PBEsol predicts that Al2AgLa (space group No. 129) (remark: without LO-TO splitting) has a top zone-centre optical mode of 243 cm-1.
revPBE gives TiSiC2 (space group No. 115) a harmonic average of the effective mass of holes over crystal directions of 0.760 m₀.
r2SCAN predicts that copper has a cell volume per atom of 11.5 Å^3/atom. In experiments on it, the volume is 11.79 Å³/atom (293 K, diffraction).
LDA predicts that ordered Sc0.5In0.5N (space group No. 166) has a heat of formation of -1.12 eV per atom.